We ran GFN1-xTB (tight binding) on ordered Ga0.75Al0.25P0.75Sb0.25 [Cm] (remark: without LO-TO splitting) and found that its highest zone-center phonon is 371 cm⁻¹.
We ran DFT (PBEsol) on ordered Ir2Ge0.5Si0.5 [P4/mmm] (remark: without LO-TO splitting) and found that its highest zone-center phonon is 380 cm⁻¹.
When Be1 Mn1 O4 Zn2 [I-42m] is calculated with PBE0 (remark: without LO-TO splitting), the highest zone-center phonon is 658 cm⁻¹.
When Y6AlSnC2 [Fm-3m] is calculated with DFT (PBEsol) (remark: without LO-TO splitting), the highest zone-center phonon is 494 cm⁻¹.
When Sc3Ru2Al [P4/mmm] is calculated with SG4 (remark: without LO-TO splitting), the highest zone-center phonon is 328 cm⁻¹.
When Au1 Ga1 Se3 Zn1 [Cm] is calculated with DFT (PBEsol) (remark: without LO-TO splitting), the highest zone-center phonon is 258 cm⁻¹.
When CdI2-type HfS2 (+3.6% [1-100] uniaxial strain) is calculated with rev-vdW-DF2 (remark: without LO-TO splitting), the highest zone-center phonon is 320 cm⁻¹. As measured, unstrained HfS2 (1T, P-3m1) has a highest zone-centre phonon of 340.2 cm⁻¹ (300 K, Raman scattering).
We ran hybrid DFT (HSE06) on Al1 Mg1 Pt6 [Fm-3m] (remark: without LO-TO splitting) and found that its highest zone-center phonon is 287 cm⁻¹.
We ran PET-OMAD-S (machine-learned potential) on Al1 Na1 Si1 [P4/nmm] (remark: without LO-TO splitting) and found that its highest zone-center phonon is 393 cm⁻¹.
When Be1 Cd1 S4 Zn2 [P3m1] (strained +6.75% in shear between [1-100] and [0001]) is calculated with DFT (r2SCAN) (remark: without LO-TO splitting), the highest zone-center phonon is 590 cm⁻¹.
We ran DFT (PBEsol) on As1 N1 O1 [I2_12_12_1] (remark: without LO-TO splitting) and found that its highest zone-center phonon is 938 cm⁻¹.
When ordered Cd0.75Zn0.25Se0.5Te0.5 [R3m] is calculated with PET-OMat-S (machine-learned potential) (remark: without LO-TO splitting), the highest zone-center phonon is 183 cm⁻¹.
When Rb2TlI3 [Immm] is calculated with DFT (PBEsol) (remark: without LO-TO splitting), the highest zone-center phonon is 89 cm⁻¹.
When Na2TeBr4I2 [C2/m] is calculated with DFT (PBEsol) (remark: without LO-TO splitting), the highest zone-center phonon is 189 cm⁻¹.
When 27R-SiC [R3m] (+1% uniaxial strain along [0001]) is calculated with DFT (PBEsol) (remark: without LO-TO splitting), the highest zone-center phonon is 925 cm⁻¹. Experimentally, unstrained SiC (3-layer polytype, F-43m) has a highest zone-centre phonon of 795 cm⁻¹ (Raman).
When BaPbHf2O6 [Imm2] is calculated with SevenNet-0+D3(BJ) (machine-learned potential) (remark: without LO-TO splitting), the highest zone-center phonon is 800 cm⁻¹.
When Mg1 Sn5 [P-62m] is calculated with DFT (r2SCAN) (remark: without LO-TO splitting), the highest zone-center phonon is 152 cm⁻¹.
We ran SevenNet-0 (machine-learned potential) on CeAg2In [Fm-3m] (remark: without LO-TO splitting) and found that its highest zone-center phonon is 104 cm⁻¹.
We ran PET-OMAD-S (machine-learned potential) on S1 Sc3 Zn1 [Pm-3m] (remark: without LO-TO splitting) and found that its highest zone-center phonon is 543 cm⁻¹.
When Br2 Cl1 H1 Rb4 [P2/m] (-3% strain along [001], no Poisson relaxation) is calculated with DFT (r2SCAN) (remark: without LO-TO splitting), the highest zone-center phonon is 498 cm⁻¹.
When Ag1 Hf1 Zr1 [P4/nmm] is calculated with DFT (r2SCAN) (remark: without LO-TO splitting), the highest zone-center phonon is 180 cm⁻¹.
When Cr1 Mg1 Ti2 [P4/mmm] is calculated with HISS (remark: without LO-TO splitting), the highest zone-center phonon is 361 cm⁻¹.
We ran DFT (PBEsol) on Al1 As6 In6 Sb1 [R3m] (keeping the In6AlP6Sb lattice) (remark: without LO-TO splitting) and found that its highest zone-center phonon is 375 cm⁻¹.
We ran DFT (r2SCAN) on As2 Rb1 Ta1 [I-42d] (remark: without LO-TO splitting) and found that its highest zone-center phonon is 308 cm⁻¹.
When NbGe2 [Fddd] is calculated with DFT (PBEsol) (remark: without LO-TO splitting), the highest zone-center phonon is 279 cm⁻¹.
We ran MACE-MPA-0 (machine-learned potential) on K1 Lu2 Nb1 O6 [R3] (remark: without LO-TO splitting) and found that its highest zone-center phonon is 657 cm⁻¹.
We ran DFT (PBEsol) on Mg1 O1 [Fm-3m] (strained +3% in shear between [001] and [110]) (remark: without LO-TO splitting) and found that its highest zone-center phonon is 389 cm⁻¹. Experimentally, unstrained Mg1 O1 (rocksalt, Fm-3m) has a highest zone-centre phonon of 396 cm⁻¹ (single crystal, 300 K, infrared spectroscopic ellipsometry).
We ran DFT (PBEsol) on Ir1 Ni1 Sn4 [R-3m] (remark: without LO-TO splitting) and found that its highest zone-center phonon is 181 cm⁻¹.
We ran DFT (r2SCAN) on Au1 La1 O2 S1 [P2_1] ((001) in-plane biaxial strain of -3.6%) (remark: without LO-TO splitting) and found that its highest zone-center phonon is 581 cm⁻¹.
We ran DFT (r2SCAN) on Al2 Cr1 Zn1 [I-4m2] (remark: doubtful: a missing or small moment may come from starting with too little spin, or none; without LO-TO splitting) and found that its highest zone-center phonon is 360 cm⁻¹.
When Au2 Cd2 Mg1 Y1 [P-3m1] ((0001) in-plane biaxial strain of +0.5%) is calculated with PET-MAD-S 1.6 (machine-learned potential) (remark: without LO-TO splitting), the highest zone-center phonon is 230 cm⁻¹.
We ran PET-OMat-S+D3(BJ) (machine-learned potential) on Ge1 O2 [P2_1/c] (remark: without LO-TO splitting) and found that its highest zone-center phonon is 889 cm⁻¹. Experiment gives Ge1 O2 (rutile, P42/mnm) a highest zone-centre phonon of 870 cm⁻¹ (B2g Raman).